DFT results

Compound  Space group  System  expt.  Theory  Result
monoclinic ordered Cs$_2$Cd$_{0.5}$Zn$_{0.5}$Sn  C2/m  -  -  r²SCAN  V/N 45.4 Å^3/atom
orthorhombic hafnium germanate  Cmmm  -  -  PBE0  calculated minimum vertical band gap 3.946 eV
cubic Li$_6$LuSe$_8$  Fm$\bar{3}$m  -  -  HSE  V/N 29.6 Å^3/atom
MgCoNi3O8  R-3m  -  -  r²SCAN  density of states N(E) averaged over approximately E$_F$ ± 0.4 eV 0.658 states/eV per atom; Voigt–Reuss–Hill shear modulus 66.18 GPa; isotropic Young's modulus in the Voigt–Reuss–Hill (VRH) scheme 167.3 GPa; elastic modulus C$_{11}$ 336.0 GPa; elastic modulus C$_{12}$ 113.0 GPa; elastic modulus C$_{13}$ 48.39 GPa
tetragonal CdBeSiO$_4$  I$\bar{4}$  with the lattice vectors of BeCdGeO$_4$  -  r²SCAN  Voigt–Reuss–Hill shear modulus 57.02 GPa; isotropic Young's modulus in the Voigt–Reuss–Hill (VRH) scheme 142.6 GPa; elastic modulus C$_{11}$ 191.8 GPa; elastic modulus C$_{12}$ 65.08 GPa; elastic modulus C$_{13}$ 67.49 GPa
monoclinic K$_4$CuAgSbBi  Cm  under uniaxial strain of +1.5% in the [001] direction  -  HSE  calculated minimum vertical band gap 1.771 eV
fcc Fe  Fm-3m  -  ordered moment 0.7 μB (γ, for Fe, neutron diffraction)  WC  density of states N(E) averaged over approximately E$_F$ ± 0.2 eV 1.271 states/eV per atom; average band velocity magnitude at E$_F$ 2.870 10⁵ m/s; spin polarization ratio near the Fermi energy -59.14 %; maximum spin magnetic moment on a single atom 2.584 μB
tetragonal TaHfNa$_2$O$_6$  P4/mmm  -  -  MACE-MPA-0 (machine-learned potential)  lowest zone-center optical phonon frequency (negative if imaginary) -93.97 cm^-1
tetragonal SRO  I4/mcm  under 3 GPa  SrRuO3 (perovskite, Pnma) at ambient pressure: ordered moment 1.4 μB (for Ru, neutron diffraction)  GGA-PBEsol  density of states N(E) averaged over approximately E$_F$ ± 0.2 eV 0.547 states/eV per atom; spin polarization ratio near the Fermi energy -19.33 %; maximum spin magnetic moment on a single atom 0.828 μB
triclinic AlLi$_7$  P$\bar{1}$  -  -  r²SCAN  ΔH$_f$ -0.05 eV per atom
orthorhombic AlCuW  Imma  -  -  PBEsol+SOC  density of states N(E) averaged over approximately E$_F$ ± 0.2 eV 0.292 states/eV per atom
CaAg2S4  I41/a  -  -  r2SCANh  calculated minimum vertical band gap 0.483 eV
orthorhombic lithium trisilicate  Pbcm  under uniaxial strain of +1.6% in the [100] direction  unstrained Li2Si3O7 (Pbcm): volume 11.95 Å³/atom (298 K, diffraction)  rigid-ion Morse (force field)  V/N 12.3 Å^3/atom
cubic Ir$_3$Cr  Pm$\bar{3}$m  under uniaxial strain of +0.75% in the [111] direction  -  GGA-PBEsol  magnetization M 0.28 μ_B/atom
Cd2SnHg3Te6  Cm  -  -  r²SCAN  lattice parameter a 14.41 Å; b lattice parameter 4.329 Å; lattice parameter c 12.30 Å; D$_{calc}$ 8.206 g/cm³; mean distance to the closest neighbouring atom 3.010 Å; conventional unit-cell parameter β 115.5 °
Li6PS5Cl  F-43m  -  a = 9.859 Å (cubic argyrodite, powder, XRD)  HSE  D$_{calc}$ 1.679 g/cm³; mean distance to the closest neighbouring atom 2.306 Å; lattice parameter a 10.20 Å; avg. 1NN shell distance (S site) 2.201 Å